First-principles data

Calculations on C16H4F6As2S2 (P-1) with r2SCAN+D3(BJ) yield an energy of formation of -0.32 eV per atom.

Calculations on Pb2LiCuS2F2 (P-4m2) (-3.6% biaxial strain in the (001) plane, other dimensions held) with HSE06 yield a mean distance to the nearest neighbour of 2.423 Å, a shortest distance from F to its first shell of neighbours of 2.477 Å and a longest distance from F to its first shell of neighbours of 2.708 Å.

Calculations on Fe7Pt (I4/mmm) with N12 yield a volume of 11.8 Å³ per atom.

With SCAN+rVV10, we obtain for WGe2 (I4/mmm) a density of states within about 0.2 eV of the Fermi level of 0.188 states/eV per atom and a mean Fermi velocity of 4.741 10⁵ m/s.

Calculations on rhombohedral Sn₃Si₄Ge₇ (R3m) (ordered R3m structure with 43% unlike-atom pairs) with GGA-PBEsol yield an energy relative to the R3m order with 29% unlike pairs of -0.051 meV/atom.

With r2SCAN+D3(BJ), we obtain for XeC2O4F2 (C2/m) (at 3 GPa) a mean electron mass of 1.74 electron masses.

Calculations on orthorhombic HfCoGe (Pnma) with PBEsol+DMFT yield a largest lasting moment of a d shell in the paramagnet of 0.208 μB, a largest instantaneous moment of a d shell of 1.421 μB and a mass enhancement of the quasiparticles of 1.289.

With r2SCAN+rVV10, we obtain for trigonal Pt₃Nb₂S₈ (P3̄m1) a mean electron mass of 1.00 electron masses.

Calculations on LaTaN2O (Fmmm) (started as C2/m) with MACE-MPA-0 (machine-learned potential) yield an energy relative to the Fmmm structure of 0.000 meV/atom.

With r2SCAN+D4, we obtain for triclinic C₉H₅N (P1̄) a volume of 11.0 Å³ per atom. In the lab, it shows a volume of 11.28 Å³/atom (120 K, diffraction).

With HSE06, we obtain for tetragonal Ca₂Ti₂As₂OCl₂ (I4/mmm) (under biaxial strain of +1.5% in the (001) plane, other dimensions fixed) a computed band gap of 0.00 eV.

With r²SCAN, we obtain for Fe3Zn (Fm-3m) an energy of formation of 0.04 eV per atom.

With HSE06, we obtain for TaTiNbW4Cr (R-3m) (R-3m order with 100% unlike pairs) a density of states within about 0.4 eV of the Fermi level of 0.681 states/eV per atom.

With SevenNet-l3i5 (machine-learned potential), we obtain for monoclinic BaPbSc₄O₈ (Pm) a lowest optical phonon at the zone centre (negative if imaginary) of 49.14 cm⁻¹.

Calculations on trigonal Pt₅SSe₈Te (P3m1) with LDA (remark: doubtful) yield a density of states within about 0.4 eV of the Fermi level of 0.315 states/eV per atom.

With PET-OMat-S (machine-learned potential), we obtain for CrWF6 (R-3) a volume of 15.4 Å³ per atom.

With GGA-PBEsol, we obtain for Mn3VRh4 (Im-3m) a lowest optical phonon at the zone centre (negative if imaginary) of 103.1 cm⁻¹.

Calculations on monoclinic C₂₀H₈Cl₄N₂ (P2₁/c) with rVV10 (remark: without LO-TO splitting) yield a top optical phonon of 3138 cm⁻¹.

With GGA-PBEsol, we obtain for tetragonal CsTlLi₂Br₄ (I4̄2m) a density of 4.288 g/cm³, a mean distance to the nearest neighbour of 2.831 Å, a lattice constant a of 7.454 Å, a lattice constant c of 9.350 Å and a mean distance from the Li site to its 2 nearest neighbours of 2.651 Å.

With GGA-PBEsol, we obtain for Ni2PdIn4 (R-3m) a volume of 18.9 Å³ per atom.

Calculations on orthorhombic PbSn₂ZnTe₄ (Pmm2) with SevenNet-0 (machine-learned potential) (remark: without LO-TO splitting) yield a top optical phonon of 137 cm⁻¹.

With AM05, we obtain for orthorhombic NiPtCuAl₃ (Pmm2) a volume of 15.9 Å³ per atom.

With r2SCAN+rVV10, we obtain for RuGe4 (P3121) (remark: doubtful: the average over energy may be far from the value at the Fermi level itself, and can even change the other way) a density of states within about 0.4 eV of the Fermi level of 0.400 states/eV per atom.

Calculations on La4Pd3Rh (P-1) (P1 order with 50% unlike pairs) with r²SCAN yield a density of states within about 0.4 eV of the Fermi level of 0.684 states/eV per atom and an energy relative to the Cm order of -3.230 meV/atom.

With LDA, we obtain for Mn2Pt2PdNi (P4mm) (remark: doubtful: it relaxed to a cell whose proportions differ from the given one's by over 8%) an energy of formation of -0.02 eV per atom.

With GGA-PBEsol, we obtain for trigonal Pb₃Cd₃S₂Se₄ (P3̄m1) a density of 7.650 g/cm³, a mean distance to the nearest neighbour of 2.869 Å, a lattice constant a of 4.092 Å, a lattice constant c of 20.04 Å and a mean distance from the Cd site to its 6 nearest neighbours of 2.832 Å.

With rVV10, we obtain for C8O4S2 (Pnnm) (on the lattice of C8O4Se2) (remark: doubtful) a mean electron mass of 2.68 electron masses.

Calculations on Hf2Zr2S7Se (P3m1) with MACE-MPA-0+D3(BJ) (machine-learned potential) yield a volume of 22.2 Å³ per atom.

With LDA, we obtain for triclinic ScICl (P1) (+1.5% (001) biaxial strain) (remark: doubtful: the average over energy may be far from the value at the Fermi level itself, and can even change the other way) a density of states within about 0.4 eV of the Fermi level of 0.679 states/eV per atom.

Calculations on monoclinic C₁₀H₅F₅Fe (P2₁/m) (under an applied pressure of 1 GPa) with HSE06+D3 (remark: doubtful: two programs disagree under rVV10) yield a lattice constant c of 7.040 Å and a change in volume of -7.270 %. When C10H5F5Fe (P21/m) is measured, a = 6.632, b = 10.479, c = 7.011 Å (single crystal, 100 K, single-crystal X-ray diffraction, on the paper's own axes).

Calculations on tetragonal Ba₃LaCu₄ (P4/mmm) with PET-OMat-S (machine-learned potential) (remark: without LO-TO splitting) yield a top optical phonon of 117 cm⁻¹.

With TASK, we obtain for B4 magnesium selenide (-1.5% [112̄0] uniaxial strain) a mean electron mass of 0.26 electron masses.